With HSE06@PBE, we obtain for NaTlSb2Se4 (C2/m) (remark: doubtful) a calculated smallest direct gap of 0.974 eV. Calculations on NiFeSe2 (P-4m2) with DFT (PBE) (remark: not the ground state; doubtful: it includes the strain energy of another functional's geometry) yield a formation energy of -0.24 eV per atom. Calculations on chromium orthoniobate (CrNbO4) (Cmcm) (using the CrVO4 cell parameters) with DFT (r2SCAN) yield a net magnetic moment of 0.50 μB per atom. With DFT (PBEsol), we obtain for ordered Sn0.0625Ge0.3125Si0.625 (P1) (under uniaxial strain of -1.2% in the [010] direction) (remark: doubtful: the gap is so narrow that the bands may be inverted) a mean electron effective mass of 0.33 electron masses. Calculations on B2 MgAg (Pm-3m) with PW91 yield a calculated band gap of 0.00 eV. Experimentally, it has a band gap of 0 eV (metallic, no gap). Calculations on TaVS5 (I4mm) (at 3 GPa) with rev-vdW-DF2 yield a density of states within about 0.2 eV of the Fermi level of 0.545 states/eV per atom. Calculations on RuNiSi (F-43m) with DFT (PBEsol) (remark: without LO-TO splitting) yield a highest zone-center phonon frequency of 294 cm⁻¹. With BLYP, we obtain for ZrSi2N4 (R3m) ((0001)-plane biaxial strain: +3.6%) a calculated smallest direct gap of 2.541 eV. With DFT (PBE), we obtain for V11MnB6C2 (P2/m) a volume of 9.6 Å³ per atom. With PET-OMAD-S (machine-learned potential), we obtain for Ga7AlP3As5 (Pm) a volume of 21.7 Å³ per atom. With DFT (PBEsol), we obtain for RbLaS2 (R-3m) ((10-10) biaxial strain, ε_∥ = +2.4%, ε_⊥ = 0) a lowest optical phonon at the zone centre (negative if imaginary) of 57.16 cm⁻¹, a mean electronic relative permittivity of 4.707 and a long-wavelength refractive index (mean over directions) of 2.170. With DFT (PBE), we obtain for K2MnPI (Ima2) (AFM, alternating (110) planes) a volume of 33.5 Å³ per atom. With PET-OMAD-S (machine-learned potential), we obtain for cubic CsHgCl3 a formation energy of -1.24 eV per atom. With DFT (PBEsol), we obtain for DyYV2O8 (I-4) (on the lattice of YInV2O8) a mean distance to the nearest neighbour of 1.818 Å and a mean distance from the Dy site to its 8 nearest neighbours of 2.322 Å. Calculations on In2Al5 (C2/m) ((100)-plane biaxial strain: +1%) with PET-OMAD-S (machine-learned potential) yield a volume of 19.5 Å³ per atom. Calculations on orthorhombic perovskite barium metatitanate (at 9 GPa) with DFT (PBE) yield a lattice constant a of 3.956 Å, a lattice constant b of 5.631 Å, a lattice constant c of 5.642 Å, a density of 6.162 g/cm³, a mean distance to the nearest neighbour of 2.083 Å and a shortest distance from O to its first shell of neighbours of 1.891 Å. Experimentally, BaTiO3 (Amm2) has a = 3.99, b = 5.669, c = 5.682 Å (diffraction, on the paper's own axes). Experimentally, BaTiO3 (tetragonal, P4mm) at ambient pressure has a density of 5.9988 g/cm³ (single crystal, 298 K). With DFT (r2SCAN), we obtain for 10H-zinc monosulfide (P6_3mc) a mean electron effective mass of 0.20 electron masses. In experiments on ZnS (phase not stated), the electron mass is 0.28 m_e (at Γ). Calculations on Ga3PAs2 (P3m1) (on the lattice of Al3PAs2) with GFN1-xTB (tight binding) yield an elastic constant C44 of 31.14 GPa, a Poisson's ratio (Hill average) of 0.331, a longitudinal speed of sound in a polycrystal of 5.309 km/s, a transverse speed of sound in a polycrystal of 2.669 km/s and an elastic Debye temperature of 320.4 K. Calculations on Pt2CuPb (Fm-3m) with WC yield a density of states within about 0.2 eV of the Fermi level of 0.545 states/eV per atom and a mean Fermi velocity of 6.890 10⁵ m/s. Calculations on wurtzite BP (P63mc) (at 10 GPa) with WC (remark: without LO-TO splitting) yield a highest zone-center phonon frequency of 864 cm⁻¹. Experimentally, BP (zinc blende, F-43m) at ambient pressure has a highest zone-centre phonon of 794 cm⁻¹ (300 K, Raman scattering). With PET-MAD-S 1.6 (machine-learned potential), we obtain for InGa2PSb2 (I-4m2) a volume of 27.7 Å³ per atom. Calculations on CaLi2 (I4/mmm) with LAK yield a volume of 28.7 Å³ per atom. Experiment gives CaLi2 (Fd-3m) a volume of 28.94 Å³/atom (diffraction). With vdW-DF-cx, we obtain for NbNi3 (Pmmn) a volume of 12.0 Å³ per atom. As measured, it has a volume of 12.32 Å³/atom (diffraction). With PBE+U, we obtain for DyNiSb (F-43m) a calculated band gap of 0.00 eV. In the lab, it shows a band gap of 0.13 eV (quoted experiment). Calculations on NbMo7 (Im-3m) with MACE-MPA-0 (machine-learned potential) yield a formation energy of -0.05 eV per atom. With DFT (PBEsol), we obtain for Mg4MnO5 (I4/mmm) ((001)-plane biaxial strain: -1%) a strain normal to the (001) plane of 0.775 %. Calculations on a 2D sheet of ZrSnTe4 with DFT (PBEsol) yield a density of states within about 0.2 eV of the Fermi level of 0.322 states/eV per atom. Calculations on PtGe3Se3Te (P4/mmm) (under uniaxial strain of -2% in the [110] direction) with DFT (r2SCAN) yield a volume of 21.4 Å³ per atom. Calculations on Sr3ZrTi2O9 (P-3m1) with DFT (PBEsol) yield a mean electron effective mass of 0.58 electron masses. With DFT (PBEsol), we obtain for Mg2HgZnO4 (P4mm) a volume of 11.3 Å³ per atom. Calculations on Ti3Si3N8 (Pm) with HSEsol yield a calculated band gap of 2.76 eV. Calculations on MnCoGeSi (P2_1) with DFT (PBEsol) (remark: doubtful) yield a density of states within about 0.2 eV of the Fermi level of 0.911 states/eV per atom and a spin polarisation near the Fermi level of -13.25 %.